Calculated properties

PET-OMat-S (machine-learned potential) run on Cd3Be2Te5 (Imm2) finished: lowest optical phonon at the zone centre (negative if imaginary) = 32.69 cm⁻¹
PET-OMat-S (machine-learned potential) run on RbGeCl3 (R-3) finished: formation energy = -1.5 eV/atom
BLYP run on MgIn2SiN4 (I-42m) finished: volume = 14 Å³/atom
DFT (LDA) run on Hf3NbS8 (R-3m) finished: density of states within about 0.4 eV of the Fermi level = 0.305 states/eV per atom
ωB97X run on c-TiS2, -2.4% [001] uniaxial strain, lateral dimensions fixed finished: calculated band gap = 4.1 eV; vs observed: TiS2 (P-3m1): band gap 0.3 eV (give or take 0.1, an indirect gap, at an unstated temperature, by angle-resolved photoemission, on a nearly stoichiometric sample)
MS-B86bl run on Sc3InO6 (R3) (remark: doubtful) finished: hole mass (harmonic mean over directions) = 2.300 m_e
MACE-MPA-0+D3(BJ) (machine-learned potential) run on Ta4Ir5As5 (I-4) finished: lowest optical phonon at the zone centre (negative if imaginary) = 54.17 cm⁻¹
r2SCAN+D3(BJ) run on Ca2TeCl2 (P-3m1) (remark: doubtful) finished: hole mass (harmonic mean over directions) = 0.645 m_e